A two-dimensional crystal of ReNbS3Se was studied in PBE (remark: doubtful), where its electron affinity equals 4.6 eV.
Within SevenNet-l3i5 (machine-learned potential), MgCu4O5 (space group P63mc) (remark: doubtful: it relaxed to a cell whose proportions differ from the given one's by over 8%) is found to have an elastic constant C44 of 15.27 GPa.
Experimentally, InSe (P-6m2) has a band gap of 1.31 eV (4 K, near-band-edge photoluminescence peak). Within PBE0@PBE, ε-indium monoselenide (space group P-6m2) is found to have a calculated band gap of 1.6 eV.
In experiments on unstrained C (Fd-3m), the volume is 5.67 Å³/atom (293 K, diffraction). cubic diamond (carbon) (+0.5% (111) biaxial strain) was studied in PBE, where its volume equals 6 Å³ per atom.
Within LDA, Ni3IrGe2Si2 (space group Pm) (+3% (001) biaxial strain) is found to have a density of states within about 0.2 eV of the Fermi level of 0.305 states/eV per atom, an energy relative to the unstrained cell of 18.66 meV/atom and a mean in-plane stress, positive in tension of 7.294 GPa.
Within PBE+rVV10L, W2MoVS8 (space group Pmm2) (remark: doubtful: it includes the strain energy of another functional's geometry) is found to have a formation energy of -0.9 eV per atom.
Within r2SCAN+rVV10, Mg3SSeTe (space group P3m1) (+1% axial strain along [11-20] at fixed cross-section) is found to have an electron effective mass of 0.23 electron masses.
Within PBE, PdCo (space group C2/m) (-0.5% (100) biaxial strain) is found to have a volume of 13 Å³ per atom.
Experiment gives PbTiO3 (P4mm) a volume of 12.67 Å³/atom (158 K, diffraction). Within PBEsol, cubic PbTiO3 (space group Pm-3m) is found to have a volume of 12 Å³ per atom.
As measured, FeMo (P42/mnm) has a density of 9 g/cm³. Within PBEsol, FeMo (space group Cmme) is found to have a lattice constant a of 3.103 Å, a lattice constant b of 4.169 Å, a lattice constant c of 8.206 Å, a density of 9.498 g/cm³, a mean distance to the nearest neighbour of 2.486 Å and a shortest distance from Mo to its first shell of neighbours of 2.565 Å.
TiWO4 (space group P-421m) (+1.5% (001) biaxial strain) was studied in PBEsol, where its lattice constant a equals 4.834 Å, its lattice constant c equals 5.643 Å, its density equals 7.447 g/cm³, its mean distance to the nearest neighbour equals 1.973 Å, its shortest distance from O to its first shell of neighbours equals 1.969 Å and its longest distance from O to its first shell of neighbours equals 2.090 Å.
MgGeO3 (space group Cm) was studied in rigid-ion Morse (force field), where its lowest optical phonon at the zone centre (negative if imaginary) equals 99.56 cm⁻¹.